Calculated properties

Within DFT (r2SCAN), Ti3Pb (space group P63/mmc) is found to have an average volume per atom of 18 Å3/atom.
ordered Sn0.5Ge0.5Bi2Te4 (space group C2/m) was studied in rev-vdW-DF2, where its average volume per atom equals 33 Å3/atom.
molybdenum (Mo) was studied in DFT-LDA, where its average volume per atom equals 15 Å3/atom. As measured, Mo (Im-3m) has a volume of 15.58 Å³/atom (diffraction).
EuZn2P2 (space group P-3m1) was studied in MACE-MPA-0 (machine-learned potential), where its average volume per atom equals 20 Å3/atom.
NbSnS3Se (space group Cm) was studied in r2SCAN+D3(BJ), where its average volume per atom equals 23 Å3/atom.
Within DFT (PBE), ordered Sn0.5Si0.25Ge0.25O2 (space group I-4) is found to have an average volume per atom of 10 Å3/atom.
In4Al2N4AsP (space group Cm) was studied in DFT (PBEsol), where its average volume per atom equals 17 Å3/atom.
Within DFT (PBEsol), zinc metasilicate ilmenite is found to have an average volume per atom of 9 Å3/atom. Measurements on ZnSiO3 (C2/c) find a volume of 11.05 Å³/atom (diffraction).
ordered Ta0.5Nb0.5As0.5P0.5 (space group Imm2) was studied in MACE-MPA-0 (machine-learned potential), where its average volume per atom equals 17 Å3/atom.
Within PET-OMat-S+D3(BJ) (machine-learned potential), GeSSe (space group P3m1) is found to have an average volume per atom of 21 Å3/atom.
Within r2SCAN+D3(BJ), Bi3SbSe3Te3 (space group Cm) is found to have an average volume per atom of 31 Å3/atom.
Within DFT (PBEsol), Hf2Ag (space group I4/mmm) is found to have an average volume per atom of 20 Å3/atom.
Within PET-OMat-S (machine-learned potential), La3Ce (space group Pm-3m) is found to have an average volume per atom of 35 Å3/atom.
Within DFT (r2SCAN), ThAgPO (space group P4/nmm) is found to have an average volume per atom of 17 Å3/atom.
Within DFT (PBEsol), TiMoN2 (space group P-3m1) is found to have an average volume per atom of 10 Å3/atom.
HfSnO4 (space group Cmmm) was studied in DFT (PBE), where its average volume per atom equals 13 Å3/atom.
IrRhO4 (space group Cmmm) was studied in DFT (PBE), where its average volume per atom equals 11 Å3/atom.
InGaO3 (space group R-3) was studied in DFT (PBEsol), where its average volume per atom equals 11 Å3/atom. As measured, InGaO3 (P63/mmc) has a volume of 11.42 Å³/atom (diffraction).
SnSiO4 (space group I41/amd) was studied in DFT (PBEsol), where its average volume per atom equals 11 Å3/atom.
Within PET-OMAD-S (machine-learned potential), Na4TlCl4Br (space group R-3m) is found to have an average volume per atom of 25 Å3/atom.
Within SevenNet-l3i5 (machine-learned potential), Mg2Sn2As3 (space group R3m) is found to have an average volume per atom of 24 Å3/atom.
CsRbPdBr6 (space group F-43m) was studied in PET-OMAD-S+D3(BJ) (machine-learned potential), where its average volume per atom equals 29 Å3/atom.
dicalcium nitride (Ca2N) (space group R-3m) was studied in DFT (r2SCAN), where its average volume per atom equals 24 Å3/atom. In experiments on Ca2N (R-3m), the volume is 24.02 Å³/atom (298 K, diffraction).
GeSn2N4 (space group P2_1/m) was studied in DFT (PBEsol), where its average volume per atom equals 15 Å3/atom.
iodine trifluoride (IF3) (space group Cmc2_1) was studied in DFT-LDA (remark: doubtful), where its average volume per atom equals 16 Å3/atom.
ZrRuN2 (space group R-3m) was studied in MACE-MPA-0 (machine-learned potential), where its average volume per atom equals 11 Å3/atom.
Within DFT (PBEsol), AlInO3 (space group R3c) is found to have an average volume per atom of 10 Å3/atom.
Within r2SCAN+SOC, Si10GeCSn8 (space group P1) is found to have an average volume per atom of 24 Å3/atom.
Within DFT (PBE), AlGa3P4 (space group P-43m) is found to have an average volume per atom of 21 Å3/atom.
Within SCAN, Sr2WCrO6 (space group P4/mmm) is found to have an average volume per atom of 12 Å3/atom.
low quartz (silica) was studied in WC, where its average volume per atom equals 12 Å3/atom. When it is measured, the volume is 12.57 Å³/atom (diffraction).
B2 HfOs was studied in DFT (PBEsol), where its average volume per atom equals 17 Å3/atom. Experimentally, it has a volume of 16.99 Å³/atom (diffraction).